1. orthorhombic Rb2CuTaSe4 (Fddd, #70): DFT-r2SCAN volume 31 Å3/atom; vs observed: volume = 31.01 Å³/atom (diffraction)
2. MgSnP2 (I-42d): DFT-r2SCAN magnetic moment 0.0 μ_B/atom
3. monoclinic Pb2LuSbO6 (P21/c, #14): r2SCANh calculated smallest direct band-gap energy Eg,dir 3.91 eV, calculated band gap with SOC 3.52 eV, density 9.60 g/cm3, decomposition energy ΔEd (compound minus competing phases) 30 meV/atom
4. Sr2VO3Cl (P4/nmm), double counting: following, kelvin: 600: PBEsol+DMFT at 600 K relative spectral weight of the magnetic ions at the poorer edge of that gap 83 %
5. monoclinic Na2Li3CuO4 (C2/m, #12): DFT-r2SCAN magnetic moment 0.0 μ_B/atom
6. tetragonal ScSeF (I4/m, #87): DFT-r2SCAN volume 19 Å3/atom
7. triclinic Nb2V2O7F5 (P1, #1): r2SCAN+rVV10 E_form -2.9 eV/atom
8. orthorhombic LiGaH4 (lithium gallium hydride) (C2221, #20): DFT-r2SCAN density 1.71 g/cm3, decomposition energy ΔEd (compound minus competing phases) 19 meV/atom, atomization energy per atom 2.44 eV/atom
9. hexagonal EuMgSi (P-62m, #189): DFT-r2SCAN E_form -0.5 eV/atom
10. trigonal Cs2K3Cu7P4 (P3m1, #156): DFT-r2SCAN density 3.90 g/cm3, decomposition energy ΔEd (compound minus competing phases) 16 meV/atom, atomization energy per atom 3.14 eV/atom
11. BiAsO4 (I41/a): HSE06 with spin-orbit coupling calculated Eg 3.9 eV
12. marcasite-type iron diselenide (Pnnm, #58): DFT-PBE magnetic moment 0.0 μ_B/atom